Formula & Space group & System & Method & Remark & Result & experimental value \\
\hline
4M-YSeF & - & substitutional Sb impurity at the Se site (SbSe) (site 4 of 4), 1/16 substitution & r2SCAN & - & lattice parameter along the a axis 10.05 angstrom; cell parameter along the b axis 4.086 angstrom; unit cell dimension c 13.04 angstrom; average of the 5 shortest interatomic distances from the doping site 3.089 angstrom; atomic volume change ΔΩ/Ω$_0$ 1.072 % & - \\
LuCd$_8$S$_9$ & R3m & distant pair & HSE06 & - & calculated largest E$_g$ near the Fermi energy 2.205 eV; calculated energy gap between occupied and unoccupied states 0.000 eV & - \\
Ag$_3$In$_2$Sn$_2$ & C2/m & (110) face, film thickness 9.0 Å & HSE06 & - & DOS near E$_F$ (about ±0.2 eV) 0.307 states/eV per atom & - \\
Pd & R$\bar{3}$m & (0001) face, film thickness 20.4 Å & PBEsol & - & DOS near E$_F$ (about ±0.2 eV) 2.268 states/eV per atom & - \\
RuRh$_7$ & Fm$\bar{3}$m & neutral O at an interstitial site (O$_\text{i}$), cell size N$_{atoms}$ = 32 & BLYP & - & DOS near E$_F$ (about ±0.4 eV) 1.300 states/eV per atom & - \\
Ba$_2$SiO$_4$ & P2$_1$/m & (010) face, film thickness 5.7 Å & HSE06 & - & IP 5.36 eV & - \\
Fe$_3$Si$_4$ & C2/m & (010) face, film thickness 9.0 Å & SevenNet-l3i5 (machine-learned potential) & - & surface energy γ 2.09 J m-2 & - \\
Ca$_8$RhAg$_2$ & C2/m & - & PET-OMat-S (machine-learned potential) & - & formation energy from the elements -0.20 eV per atom & - \\
TaWMo$_2$Se$_8$ & Imm2 & substitutional Al impurity at the Mo site (AlMo), 1/4 substitution & rev-vdW-DF2 & doubtful: the cells may differ in a second way, such as a distortion that only some of them made, so their differences needn't come from the stated change & DOS near E$_F$ (about ±0.4 eV) 0.523 states/eV per atom & - \\
Ti$_4$Co$_7$Ge$_6$ & Im$\bar{3}$m & neutral Co vacancy (VCo) (4-fold site), cell size N$_{atoms}$ = 34 & LDA & doubtful: the average over energy may be far from the value at the Fermi level itself, and can even change the other way & DOS near E$_F$ (about ±0.4 eV) 0.711 states/eV per atom & - \\
Cs$_2$Po$_5$ & C2/m & - & PBEsol & - & DOS near E$_F$ (about ±0.2 eV) 0.122 states/eV per atom; shear modulus (VRH average) 7.60 GPa; Young's modulus (Voigt–Reuss–Hill average) 20.23 GPa; Voigt-Reuss-Hill Poisson ratio ν$_{VRH}$ 0.331; longitudinal wave velocity of the polycrystalline aggregate 2.064 km/s; aggregate shear-wave velocity V$_S$ 1.037 km/s & - \\
CaLaGaSi & Amm2 & neutral He at an interstitial site (He$_\text{i}$), cell size N$_{atoms}$ = 28 & HSE06 & - & DOS near E$_F$ (about ±0.4 eV) 0.346 states/eV per atom & - \\
Sr$_4$ZnIn$_3$ & P4/mmm & (110) face, film thickness 8.3 Å & HSE06 & doubtful & DOS near E$_F$ (about ±0.2 eV) 0.689 states/eV per atom & - \\
AuGeAs2 & I-42d & Ag substituting for Au, 1 in 8 & HSE06 & - & DOS near E$_F$ (about ±0.4 eV) 0.356 states/eV per atom & - \\
Mg3Y3Rh2Zn & P31m & neutral Mg vacancy, 27-atom cell & r2SCAN & - & average outward displacement of the defect's nearest neighbors -0.261 angstrom; largest host-atom relaxation distance 2.626 angstrom & - \\
VPd$_3$ & P6$_3$/mmc & (0001) face, film thickness 4.4 Å & SevenNet-l3i5 (machine-learned potential) & - & surface energy γ 1.05 J m-2 & - \\
rock-salt SnTe & Fm$\bar{3}$m & substitutional Co impurity at the Sn site (CoSn), 1/16 substitution & r2SCAN+rVV10 & - & total spin moment m$_s$ of the cell 3 Bohr magnetons; largest single-site spin moment (m$_{max}$) 2.387 Bohr magnetons & - \\
LaZn3N3 & P63/mmc & Cu substituting for Zn (4-fold site), 1 in 18 & PBEsol & - & energy of substitution 1.47 eV & - \\
trirutile ZnTa$_2$O$_6$ & - & substitutional Sc impurity at the Ta site (ScTa), 1/8 substitution & HSE06 & - & calculated largest E$_g$ near the Fermi energy 4.122 eV; calculated energy gap between occupied and unoccupied states 0.000 eV; total spin moment m$_s$ of the cell 1.998 Bohr magnetons; largest single-site spin moment (m$_{max}$) 0.234 Bohr magnetons & undoped ZnTa2O6 (Pbcn): band gap 4.36 eV \\
Hf$_3$ZrSeTe$_7$ & - & ultrathin sheet & HSE06 & - & IP 4.99 eV & - \\
SrPtAs & P$\bar{6}$m2 & (11$\bar{2}$0) face, film thickness 10.6 Å & r2SCAN+SOC & - & work function Φ 3.70 eV & - \\
Hf3ZrPt4Ga2Bi2 & C2 & - & HSE06 & - & avg. distance from Zr to its 10 NNs 2.994 angstrom; avg. distance from Hf to its 10 NNs 2.989 angstrom & - \\
wurtzite BP & P63mc & Co substituting for B, 1 in 24 & PBEsol & - & energy of substitution 2.38 eV & - \\
Na4NiPtSe4 & Cm & - & LDA & - & formation energy from the elements -0.74 eV per atom & - \\
epsilon-Mn$_4$N & - & substitutional In impurity at the Mn site (InMn) (12-fold site), 1/32 substitution & LDA & - & DOS near E$_F$ (about ±0.4 eV) 1.018 states/eV per atom; near-E$_F$ spin polarization 0.18 %; total spin moment m$_s$ of the cell 95.05 Bohr magnetons; largest single-site spin moment (m$_{max}$) 3.916 Bohr magnetons & - \\
Ba2ThAg2Se5 & C2/m & La substituting for Ba, 1 in 6 & PBEsol & - & energy of substitution 0.50 eV & - \\
CrRh & Cmmm & (100) face, film thickness 11.4 Å & vdW-DF-C09 & - & DOS near E$_F$ (about ±0.2 eV) 1.399 states/eV per atom & - \\
AuAl & Cmcm & substitutional Ga impurity at the Al site (GaAl), 1/12 substitution & TM & doubtful: it includes the strain energy of another functional's geometry & energy of substitution 0.28 eV & - \\
Mo2GaC MAX phase & P63/mmc & - & r2SCAN & - & lattice parameter along the a axis 3.068 angstrom; unit cell dimension c 13.03 angstrom & a = 3.01, c = 13.18 Å (powder) \\
Li$_3$Al$_2$GaS$_6$ & Cm & - & PBEsol & - & avg. distance from Al to its 6 NNs 2.428 angstrom; avg. distance from Ga to its 6 NNs 2.474 angstrom & - \\
MnVSe$_3$ & Pm & neutral Se vacancy (Vac$_\text{Se}$) (next to 3 Mn and 1 V), cell size N$_{atoms}$ = 30 & mBEEF & - & largest single-site spin moment (m$_{max}$) 4.257 Bohr magnetons & - \\
CuAl2-type FeSn$_2$ & - & - & HSE06 & not the ground state & DOS near E$_F$ (about ±0.4 eV) 0.330 states/eV per atom; near-E$_F$ spin polarization -0.41 %; largest single-site spin moment (m$_{max}$) 2.863 Bohr magnetons & ordered moment 1.64 μB (C16 (CuAl2 type), for Fe, 5 K) \\